Within HSE06, La3GdZr4O14 [R-3m] is found to have a computed minimum direct energy gap of 5.35 eV.
Within HSE06, Sr2ZrVO6 [No. 2] is found to have a computed minimum direct energy gap of 2.55 eV.
Within HSE06, NaTlCu2F8 [No. 97] is found to have a computed minimum direct energy gap of 4.31 eV and a computed band gap including spin-orbit coupling of 4.31 eV.
Gd3CdAlS7 [No. 173] was studied in HSE06, where its computed minimum direct energy gap equals 3.31 eV.
Within HSE06, BaMgMnTe3 [Cmcm] is found to have a computed minimum direct energy gap of 2.20 eV and a computed band gap including spin-orbit coupling of 1.85 eV.
Within HSE06, Rb3YPu2Se6 [No. 12] is found to have a computed minimum direct energy gap of 2.58 eV.
Within HSE06, Li2MgCdCl6 [No. 146] is found to have a computed minimum direct energy gap of 5.46 eV and a computed band gap including spin-orbit coupling of 5.37 eV.
Within HSE06, K2Hg2PtCl8 [C2/m] is found to have a computed minimum direct energy gap of 3.35 eV, a computed band gap including spin-orbit coupling of 2.93 eV and a computed minimum direct band gap with spin-orbit coupling of 3.01 eV.
Na3UV2S6 [No. 12] was studied in r2SCAN, where its computed minimum direct energy gap equals 0.73 eV and its computed band gap including spin-orbit coupling equals 0.54 eV.
K2ZrW3O12 [No. 166] was studied in r2SCAN, where its computed minimum direct energy gap equals 3.09 eV and its computed band gap including spin-orbit coupling equals 2.88 eV.
KCa4(BO3)3 [No. 40] was studied in HSE06, where its computed minimum direct energy gap equals 6.51 eV and its computed band gap including spin-orbit coupling equals 6.49 eV.
Within HSE06, K2Zn2CrSe4 [No. 12] is found to have a computed minimum direct energy gap of 3.13 eV.
SnSb2Se5 [No. 1] was studied in HSE06, where its computed minimum direct energy gap equals 2.24 eV, its computed band gap including spin-orbit coupling equals 1.98 eV and its computed minimum direct band gap with spin-orbit coupling equals 2.20 eV.
Pd3CrO6 [No. 65] was studied in HSE06, where its computed minimum direct energy gap equals 0.71 eV.
Within HSE06, NaBeInF4 [No. 11] is found to have a computed minimum direct energy gap of 4.25 eV and a computed band gap including spin-orbit coupling of 3.86 eV.
Within HSE06, RbYTe4 [No. 125] is found to have a computed minimum direct energy gap of 1.57 eV, a computed band gap including spin-orbit coupling of 0.64 eV and a computed minimum direct band gap with spin-orbit coupling of 1.52 eV.
Li4BaCu3F12 [No. 204] was studied in HSE06, where its computed minimum direct energy gap equals 5.72 eV.
Within HSE06, Ce2CuScS5 [Cmc21] is found to have a computed minimum direct energy gap of 0.99 eV.
Within HSE06, Ba2RuO3 [No. 71] is found to have a computed minimum direct energy gap of 1.25 eV.
Tl6CdF8 [R-3] was studied in HSE06, where its computed minimum direct energy gap equals 4.11 eV, its computed band gap including spin-orbit coupling equals 3.92 eV and its computed minimum direct band gap with spin-orbit coupling equals 3.94 eV.
TeSe2 [C2] was studied in HSE06, where its computed minimum direct energy gap equals 1.25 eV, its computed band gap including spin-orbit coupling equals 1.08 eV and its computed minimum direct band gap with spin-orbit coupling equals 1.10 eV.
KSmP2S7 [No. 14] was studied in HSE06 (remark: 4f levels left out), where its computed minimum direct energy gap equals 3.76 eV.
Rb3Cd2SbO6 [C2/m] was studied in HSE06, where its computed minimum direct energy gap equals 3.42 eV, its computed band gap including spin-orbit coupling equals 3.24 eV and its computed minimum direct band gap with spin-orbit coupling equals 3.42 eV.
Zn2SiO4-V [Imma] was studied in HSE06, where its computed minimum direct energy gap equals 4.39 eV and its computed band gap including spin-orbit coupling equals 4.22 eV. Experiment gives Zn2SiO4 (willemite, R-3) a band gap of 5.4 eV.
Within HSE06, MnHCl4 [No. 15] is found to have a computed minimum direct energy gap of 1.69 eV.
Within HSE06, SbTeSe [No. 12] is found to have a computed minimum direct energy gap of 0.71 eV, a computed band gap including spin-orbit coupling of 0.20 eV and a computed minimum direct band gap with spin-orbit coupling of 0.56 eV.
C8H6Cd2I4N4 [P21/c] was studied in HSE06, where its computed minimum direct energy gap equals 2.37 eV, its computed band gap including spin-orbit coupling equals 2.15 eV and its computed minimum direct band gap with spin-orbit coupling equals 2.17 eV.
Within HSE06, Rb2KTlBr4 [No. 10] is found to have a computed minimum direct energy gap of 4.65 eV, a computed band gap including spin-orbit coupling of 4.36 eV and a computed minimum direct band gap with spin-orbit coupling of 4.40 eV.
SrCaCd2O4 [No. 65] was studied in HSE06, where its computed minimum direct energy gap equals 1.54 eV and its computed band gap including spin-orbit coupling equals 1.54 eV.
Ba4Zr3S10 [No. 139] was studied in GW (G0W0@r²SCAN), where its computed minimum direct energy gap equals 1.88 eV, its Z_VBM equals 0.74, its CBM quasiparticle weight Z equals 0.77, its computed band gap including spin-orbit coupling equals 1.51 eV and its computed minimum direct band gap with spin-orbit coupling equals 1.83 eV.
Within GW (G0W0@r²SCAN), BaHgSnS4 [No. 40] is found to have a computed minimum direct energy gap of 3.34 eV, a Z_VBM of 0.76, a CBM quasiparticle weight Z of 0.80, a computed band gap including spin-orbit coupling of 3.20 eV and a computed minimum direct band gap with spin-orbit coupling of 3.33 eV. As measured, BaHgSnS4 (Ama2) has a band gap of 2.77 eV (powder).
Within r²SCAN+U, Li2Fe2TiO5 [No. 1] is found to have a computed minimum direct energy gap of 1.55 eV.